Computed values

- GeSnO3 (Amm2): GW (G0W0 from PBE) theoretical smallest direct gap 3.365 eV
- BaTiO3 (Pm): r²SCAN theoretical smallest direct gap 2.917 eV; vs expt.: BaTiO3 (tetragonal, P4mm): smallest direct gap 3.13 eV (single crystal, 298 K, from k^2 extrapolation, optical absorption edge)
- AlBNAs (P-6m2): PBE+D3 (remark: doubtful: the gap is so narrow that the bands may be crossed or inverted) theoretical smallest direct gap 0.367 eV
- HfZr2SnO8 (I-4): PBE theoretical smallest direct gap 3.917 eV
- 2H-tungsten ditelluride (P63/mmc): LDA theoretical smallest direct gap 0.884 eV
- Na4ZrCO6 (C2), +3% biaxial strain in the (010) plane: mBJ theoretical smallest direct gap 5.907 eV
- KSrIn3P4 (P-43m): HSE06@PBE theoretical smallest direct gap 0.918 eV
- cubic lanthanum aluminate, uniaxially strained by -3% along [111]: PBEsol+D3(BJ) theoretical smallest direct gap 3.157 eV; vs expt.: unstrained LaAlO3 (perovskite, R-3c): band gap 5.6 eV
- YTaO4 (yttrium tantalate) (P-4m2): r2SCAN0 theoretical smallest direct gap 5.389 eV; vs expt.: YTaO4 (C2/c): optical gap 5.0 eV (single crystal, absorption edge from Tauc plots of polarized transmittance)
- LuTaO4 (P-4m2), at 15 GPa: HSE06@PBE theoretical smallest direct gap 5.125 eV
- ordered GeS0.25Se0.5Te0.25 (Pm), uniaxial strain ∥ [010]: +4.5%, transverse dimensions constant: HSE06@PBE theoretical smallest direct gap 0.946 eV
- Zn3InScO6 (R3m), on the lattice of Zn3InGaO6: PBE theoretical smallest direct gap 1.403 eV
- ordered In0.25Ga0.75Se0.5S0.5 (P3m1), uniaxial strain ∥ [1-100]: +3%, transverse dimensions constant: r2SCAN+D4 theoretical smallest direct gap 1.241 eV
- ZnTe (zinc telluride) (P63mc): HSE06+D3(BJ)-ATM theoretical smallest direct gap 2.080 eV; vs expt.: ZnTe (zinc blende, F-43m): band gap 2.25 eV
- beta-tridymite SiO2 (P63/mmc), +0.8% biaxial strain in the (10-10) plane: PBE+D3(BJ) theoretical smallest direct gap 5.397 eV; vs expt.: unstrained SiO2 (P42/mnm): optical gap 8.75 eV (single crystal, 290 K, optical absorption threshold)
- ordered Hf0.25Ti0.25Zr0.5S2 (C2/m): HSE06 theoretical smallest direct gap 0.879 eV
- ordered KTa0.5Nb0.5O3 (P4mm), (001) in-plane biaxial strain of +1%: HSE06@PBE theoretical smallest direct gap 4.162 eV
- half-Heusler titanium cobalt antimonide, (111) in-plane biaxial strain of -2%: GW (G0W0 from PBEsol) theoretical smallest direct gap 2.118 eV
- ordered Ge0.75Si0.25 (R3m), (11-20) in-plane biaxial strain of -2.4%: HSEsol theoretical smallest direct gap 0.808 eV
- ordered W0.5Mo0.5SeTe (P3m1): HSE06 theoretical smallest direct gap 1.639 eV
- ferroelectric orthorhombic hafnium oxide: PBE0 theoretical smallest direct gap 7.031 eV; vs expt.: HfO2 (phase not stated): smallest direct gap 5.9 eV
- In2AlP3 (P3m1), on the lattice of In2AlAs3: r2SCAN+rVV10 theoretical smallest direct gap 1.052 eV
- ordered In0.5Sc0.25Al0.25N (Pm): PBEsol theoretical smallest direct gap 0.975 eV
- ordered MoS0.5SeTe0.5 (P3m1): PBE0 theoretical smallest direct gap 1.934 eV